First-principles data

Experiment gives ZnK2Te2 (Ibam) a band gap of 3.0 eV (powder, optical). ZnK2Te2 in Imm2, orthorhombic was studied in HSE06 hybrid DFT, where its calculated minimum direct band gap equals 1.37 eV. Within HSE06 hybrid DFT, ZrCaTlF7 in Cmcm, orthorhombic is found to have a calculated minimum direct band gap of 6.78 eV.